DFT results

BEEF-vdW gives Ta2W3Nb2 (R-3m) a density of states within about 0.2 eV of the Fermi energy of 0.899 states/eV per atom.
DFT (LDA) gives K (No. 229) (biaxially strained by +1% in the (001) plane) a density of states within about 0.2 eV of the Fermi energy of 0.665 states/eV per atom, a mean carrier speed at the Fermi energy of 8.661 10⁵ m/s, an intraband plasma frequency ωp (isotropic average) of 4.689 eV, an intraband plasma frequency ωp (E ∥ ab) of 4.687 eV, a Drude ħω_p (c-axis component) of 4.693 eV and an orientation-averaged ρλ product of 19.24 10⁻¹⁶ Ω m². As measured, unstrained K (Im-3m) has a plasma energy of 3.9 eV and a plasma energy of 3.94 eV (from optical plasma edge, core polarisation neglected).
OFR2 gives Zr2CuAs4 (P-4m2) (-0.75% biaxial strain in the (001) plane) a density of states within about 0.2 eV of the Fermi energy of 0.229 states/eV per atom.
r2SCAN+SOC predicts that Sr2Mg2PdPtSi4 (C222) (+1.5% biaxial strain in the (100) plane) has a density of states within about 0.2 eV of the Fermi energy of 0.307 states/eV per atom, an energy difference ΔE with respect to the unstrained lattice of 4.691 meV atom⁻¹ and an avg. in-plane stress (+ = tension) of 2.520 GPa.
OFR2 predicts that Ga4YSr (No. 119) has a density of states within about 0.2 eV of the Fermi energy of 0.553 states/eV per atom.
DFT-r2SCAN predicts that PtGeSi (P4/nmm) has a density of states within about 0.2 eV of the Fermi energy of 0.320 states/eV per atom, an intraband plasma frequency ωp (isotropic average) of 5.787 eV, an intraband plasma frequency ωp (E ∥ ab) of 5.646 eV, a Drude ħω_p (c-axis component) of 6.061 eV, an orientation-averaged ρλ product of 13.14 10⁻¹⁶ Ω m² and a ρλ figure of merit for basal-plane transport of 14.04 10⁻¹⁶ Ω m².
rev-vdW-DF2 gives GaTi2N (No. 166) (10 GPa) a density of states within about 0.2 eV of the Fermi energy of 0.379 states/eV per atom and a mean carrier speed at the Fermi energy of 3.566 10⁵ m/s.
optB88-vdW predicts that Ag4Cu (I4/mmm) has a density of states within about 0.2 eV of the Fermi energy of 0.276 states/eV per atom.
DFT-r2SCAN predicts that Zn2Au2La (No. 139) ([001] axis strained uniaxially by +1.5%) has a density of states within about 0.2 eV of the Fermi energy of 0.560 states/eV per atom.
DFT-PBEsol gives Ti3Mo3IrCu (R3) a density of states within about 0.2 eV of the Fermi energy of 0.771 states/eV per atom, a VRH shear modulus G of 96.36 GPa, a VRH Young's modulus of 251.8 GPa, a c11 of 339.7 GPa, a c12 of 147.8 GPa and a c13 of 166.3 GPa.
DFT-HSE06 predicts that W2TaS4 (No. 12) (at the lattice parameters of VW2S4) has a density of states within about 0.2 eV of the Fermi energy of 0.203 states/eV per atom.
DFT-PBEsol predicts that NbSr2O4 (No. 139) ([110] axis strained uniaxially by +1%) has a density of states within about 0.2 eV of the Fermi energy of 0.401 states/eV per atom, an energy difference ΔE with respect to the unstrained lattice of 0.602 meV atom⁻¹ and a uniaxial stress (+ tensile, − compressive) of 1.300 GPa.
r2SCAN-L gives Ga2Ir (No. 71) (at the lattice parameters of IrAl2) a density of states within about 0.2 eV of the Fermi energy of 0.209 states/eV per atom and a mean carrier speed at the Fermi energy of 7.385 10⁵ m/s.
HSEsol predicts that Ta3W4Mo (Pmm2) has a density of states within about 0.2 eV of the Fermi energy of 0.640 states/eV per atom.
r2SCAN+rVV10 predicts that MgScTiCSn (No. 47) ([010] axis strained uniaxially by +2.25%) has a density of states within about 0.2 eV of the Fermi energy of 0.555 states/eV per atom, an energy difference ΔE with respect to the unstrained lattice of 4.718 meV atom⁻¹ and a uniaxial stress (+ tensile, − compressive) of 3.849 GPa.
WC gives gamma′-Ni3Al (Pm-3m) (-0.8% biaxial strain in the (001) plane) a density of states within about 0.2 eV of the Fermi energy of 1.087 states/eV per atom, a mean carrier speed at the Fermi energy of 2.167 10⁵ m/s, an electron spin polarization in an energy window around EF of -15.96 % and a maximum spin magnetic moment on a single atom of 0.137 μ_B. Experiment gives unstrained Ni3Al (cubic Cu3Au type (L1_2), Pm-3m) an ordered moment of 0.075 μB (for Ni, magnetisation).
DFT-PBEsol gives In2Pd (No. 166) a density of states within about 0.2 eV of the Fermi energy of 0.383 states/eV per atom and a mean carrier speed at the Fermi energy of 8.830 10⁵ m/s.
DFT-PBEsol gives LaPtSn (P-6m2) (-1.2% biaxial strain in the (11-20) plane) a density of states within about 0.2 eV of the Fermi energy of 0.489 states/eV per atom, a mean carrier speed at the Fermi energy of 4.423 10⁵ m/s, an energy difference ΔE with respect to the unstrained lattice of 1.967 meV atom⁻¹ and an avg. in-plane stress (+ = tension) of -1.145 GPa.
r2SCAN-L gives TiZrC2 (No. 123) a density of states within about 0.2 eV of the Fermi energy of 0.147 states/eV per atom.
r2SCAN+rVV10 predicts that AuNbTi (No. 129) ([100] axis strained uniaxially by +0.8%) has a density of states within about 0.2 eV of the Fermi energy of 0.853 states/eV per atom, an energy difference ΔE with respect to the unstrained lattice of 0.381 meV atom⁻¹ and a uniaxial stress (+ tensile, − compressive) of 1.012 GPa.
DFT-r2SCAN predicts that Ni4Ta (No. 87) has a density of states within about 0.2 eV of the Fermi energy of 1.159 states/eV per atom.
DFT-r2SCAN gives CdAl3N (Pm-3m) (remark: doubtful) a density of states within about 0.2 eV of the Fermi energy of 0.373 states/eV per atom.
DFT-r2SCAN predicts that NiTiGe (No. 129) has a density of states within about 0.2 eV of the Fermi energy of 0.458 states/eV per atom, an intraband plasma frequency ωp (isotropic average) of 2.042 eV, an intraband plasma frequency ωp (E ∥ ab) of 2.090 eV, a Drude ħω_p (c-axis component) of 1.941 eV, an orientation-averaged ρλ product of 30.65 10⁻¹⁶ Ω m² and a ρλ figure of merit for basal-plane transport of 32.95 10⁻¹⁶ Ω m².
DFT-HSE06 predicts that Y2CoGa3 (Cm) has a density of states within about 0.2 eV of the Fermi energy of 0.511 states/eV per atom.